DFT results

We ran DFT (r2SCAN) on rhodium beryllium boride (RhBeB) (#31) and found that its average volume per atom is 9.8 Å3/atom.
When hafnium osmium arsenide (HfOsAs) (#189) is calculated with DFT (r2SCAN), the average volume per atom is 16.2 Å3/atom.
We ran DFT (PBEsol) on Sc2RuPd (Fm-3m) and found that its average volume per atom is 16.5 Å3/atom.
When beryllium molybdenum oxide (BeMo₂O₇) (#5) is calculated with DFT (r2SCAN), the average volume per atom is 11.4 Å3/atom.
When TlLaBrCl₃ (#26) is calculated with r²SCAN+rVV10, the average volume per atom is 27.6 Å3/atom.
We ran DFT (r2SCAN) on ruthenium osmium silicide (Ru₃OsSi₄) (#146) and found that its average volume per atom is 13.1 Å3/atom.
We ran DFT (PBE) on Zr₃Mo₃Si₂P (#189) and found that its average volume per atom is 16.6 Å3/atom.
When magnesium indium sulfide (MgIn₂S₄) (#91) is calculated with DFT (r2SCAN), the average volume per atom is 22.3 Å3/atom. Experiment gives MgIn2S4 (Fd-3m) a volume of 21.80 Å³/atom (diffraction).
We ran DFT (r2SCAN) on Sc₂ZrP₂H₂ (#166) and found that its average volume per atom is 14.7 Å3/atom.
When SbOCl (#14) is calculated with DFT (r2SCAN), the average volume per atom is 23.0 Å3/atom. In experiments on it, the volume is 22.66 Å³/atom (diffraction).
We ran DFT (r2SCAN) on Mg2B3C (Pmm2) and found that its average volume per atom is 8.9 Å3/atom.
We ran r²SCAN+rVV10 on rubidium chloride (RbCl₄) (#141) and found that its average volume per atom is 29.1 Å3/atom.
We ran DFT (r2SCAN) on K2Pb2O3 (I213) and found that its average volume per atom is 21.5 Å3/atom. In experiments on it, the volume is 21.31 Å³/atom (diffraction).
When cesium manganese vanadium bromide (Cs₂MnVBr₆) (#225) is calculated with hybrid DFT (HSE06), the average volume per atom is 31.5 Å3/atom.
When sodium indium chloride (NaInCl₂) (#166) is calculated with r²SCAN+rVV10, the average volume per atom is 26.0 Å3/atom.
When 2H ε-GaSe is calculated with r²SCAN+rVV10, the average volume per atom is 24.5 Å3/atom. As measured, GaSe (P-6m2) has a volume of 24.14 Å³/atom (diffraction).
When LiMgNiPt intermetallic (#216) is calculated with DFT (r2SCAN), the average volume per atom is 13.3 Å3/atom.
When lithium aluminum silicide (Li₄Al₂Si) (#166) is calculated with DFT (r2SCAN), the average volume per atom is 15.2 Å3/atom.
We ran DFT (r2SCAN) on BaAu₄ intermetallic (#139) and found that its average volume per atom is 24.5 Å3/atom.
We ran DFT (r2SCAN) on Ba₆Sn₂Bi intermetallic (#189) and found that its average volume per atom is 44.8 Å3/atom.
We ran DFT (r2SCAN) on scandium gold silicide (Sc₂AuSi₂) (#139) and found that its average volume per atom is 18.8 Å3/atom.
We ran DFT (r2SCAN) on Na₃SbS₃ (#160) and found that its average volume per atom is 26.1 Å3/atom.
When CsRh₂In₉ intermetallic (#191) is calculated with DFT (r2SCAN), the average volume per atom is 25.2 Å3/atom.
When Ba₂CaNbO₅(OH) (#8) is calculated with DFT (r2SCAN), the average volume per atom is 14.2 Å3/atom.
When terbium holmium bismuth oxide (TbHo₂BiO₃) (#12) is calculated with DFT (r2SCAN), the average volume per atom is 18.6 Å3/atom.
When titanium tantalum germanide (Ti₂TaGe) (#123) is calculated with DFT (r2SCAN), the average volume per atom is 16.4 Å3/atom.
We ran DFT (r2SCAN) on FeSbSe (#14) and found that its average volume per atom is 18.0 Å3/atom.
When LiAl(CN₂)₂ (#60) is calculated with DFT (r2SCAN), the average volume per atom is 9.9 Å3/atom.
When chromatite (CaCrO₄) is calculated with r²SCAN+rVV10, the average volume per atom is 13.4 Å3/atom. In the lab, it shows a volume of 13.89 Å³/atom (diffraction).
When barium cadmium chloride (Ba₂CdCl₆) (#189) is calculated with r²SCAN+rVV10, the average volume per atom is 25.6 Å3/atom.
We ran hybrid DFT (HSE06) on Sn₆SiO₈ (#216) and found that its average volume per atom is 18.6 Å3/atom. In experiments on Sn6SiO8 (P63mc), the volume is 18.77 Å³/atom (diffraction).
When CsAuSi (Immm) is calculated with DFT (r2SCAN), the average volume per atom is 35.5 Å3/atom.